MgZn3HfO6 in R3m, rhombohedral; DFT (PBE); theoretical band gap 1.74 eV
Cu3PSe4 in Pmn21, +0.5% biaxial strain in the (100) plane; HSEsol; theoretical band gap 1.05 eV; vs experimental value: Cu3PSe4 (Pmn21): optical gap = 1.4 eV (at room temperature, by diffuse reflectance, on a powder)
L12 Fe3Pt in Pm-3m, +2% biaxial strain in the (001) plane, other dimensions held; DFT (r2SCAN); theoretical band gap 0.00 eV
zinc-blende cadmium monosulfide; HSE06@PBE; theoretical band gap 2.02 eV; vs experimental value: band gap = 2.42 eV (sphalerite, 298 K)